- Ti2Pt2Se5Te3 (space group P3m1), Sb substituting for Te (site 2 of 3), 1 in 9: r²SCAN+D3(BJ) near-Fermi-level density of states (DOS, window half-width ≈ 0.4 eV) 0.426 states/eV per atom, DOS spin polarization near E_F 12.52 %, total spin magnetic moment of the cell 0.480 Bohr magnetons, maximum spin magnetic moment on a single atom 0.176 Bohr magnetons
- cubic Cu5ZnO8 (space group F-43m), neutral V_Cu defect (4-fold site), 28 atoms/cell: HSE06 hybrid DFT near-Fermi-level density of states (DOS, window half-width ≈ 0.4 eV) 0.220 states/eV per atom, DOS spin polarization near E_F -22.35 %, total spin magnetic moment of the cell 16.97 Bohr magnetons, maximum spin magnetic moment on a single atom 1.072 Bohr magnetons
- RuRhCoAl3 (space group P3m1), (11-20) surface, 6.2 Å film: GGA-PBEsol near-Fermi-level density of states (DOS, window half-width ≈ 0.2 eV) 0.768 states/eV per atom
- trigonal InAl3N2As2 (space group P3m1): PET-OMat-S (machine-learned potential) lowest Γ-point phonon frequency excluding acoustic modes (imaginary reported as negative) 53.66 cm⁻¹
- hexagonal YAgSn (space group P63mc): r²SCAN-L (remark: doubtful: it includes the strain energy of another functional's geometry) formation energy per atom -0.6 eV atom⁻¹
- orthorhombic MnAl6, Ni_Mn defect, sublattice concentration 1/4: GGA-PBEsol substitution energy E_sub 0.0 eV
- cubic ScHfRuCo (space group F-43m): MACE-MPA-0 (machine-learned potential) bulk modulus 155 GPa
- monoclinic ZnMoO4 (space group P2/c): HSE06 hybrid DFT a-axis length 4.700 Å, b 5.781 Å, c-axis lattice parameter 4.855 Å [observed: a = 4.698, b = 5.738, c = 4.896 Å (single crystal, 293 K, single-crystal X-ray diffraction, on the paper's own axes)]
- tetragonal V5S4 (space group I4/m), Sb_V defect (12-fold site), sublattice concentration 1/15: GGA-PBEsol near-Fermi-level density of states (DOS, window half-width ≈ 0.4 eV) 0.726 states/eV per atom
- monoclinic Sr2CdTeO6 (space group C2/m), neutral V_O defect (4-fold site), 30-atom cell, chemical potentials of the pure elements: GGA-PBEsol formation energy 2.8 eV
- B2 TiRu (space group Pm-3m), (110) surface, 6.5 Å film: GGA-PBEsol specific surface energy 2.8 J/m2
- PdAuSn (space group I4mm): r2SCAN meta-GGA near-Fermi-level density of states (DOS, window half-width ≈ 0.4 eV) 0.350 states/eV per atom
- orthorhombic Ba2Au2Sn (space group Immm), (100) facet, 9.5 Å thick film: HSEsol theoretical band-gap energy 0.0 eV
- hexagonal Ni3ZnSi2 (space group P6/mmm), neutral V_Zn defect, 36 atoms/cell: GGA-PBEsol near-Fermi-level density of states (DOS, window half-width ≈ 0.4 eV) 0.457 states/eV per atom
- monoclinic PbSnSSe (space group Cm), (010) facet, 4.2 Å thick film: GGA-PBEsol ionisation energy 5.3 eV
- monoclinic InGa2AlSe6 (space group C2/c): r2SCAN meta-GGA (remark: doubtful: a label or description may not fit the structure that was computed) mean atomic volume 24 Å³ per atom
- monoclinic Fe2Pt2Ni3 (space group C2/m): GGA-PBEsol magnetic moment 1.1 μB/atom
- tetragonal MoRh2Co (space group I4/mmm), (100) facet, 3.8 Å thick film: PET-OMat-S (machine-learned potential) specific surface energy 2.5 J/m2
- orthorhombic Ba5Se2S2Te (space group Immm): r2SCAN meta-GGA mixing enthalpy with respect to Immm Ba5Se4Te and Immm Ba5S4Te 8.969 meV/atom
- rhombohedral Pt4B (space group R-3m): GGA-PBEsol near-Fermi-level density of states (DOS, window half-width ≈ 0.2 eV) 0.645 states/eV per atom
- BaRhPtIn2 (space group P4/nmm): PET-OMat-S (machine-learned potential) bulk modulus 69 GPa
- tetragonal BaCaZn (space group P4/nmm), (101) facet, 11.1 Å thick film: r²SCAN+SOC work function Φ 2.8 eV
- rhombohedral ordered MoS1.5Se0.5 (space group R3m), neutral S_Se defect (site 1 of 2), 36-atom cell, chemical potentials of the pure elements: PET-MAD-S 1.6 (machine-learned potential) (remark: doubtful: it includes the strain energy of another functional's geometry) formation energy -0.5 eV
- RbNa5As2 (space group Immm), neutral Rb vacancy, 32-atom cell: GGA-PBEsol (remark: doubtful: the moment doesn't fit the electron count, so bands are partly filled on this k-mesh) total spin magnetic moment of the cell 0.507 Bohr magnetons, maximum spin magnetic moment on a single atom 0.036 Bohr magnetons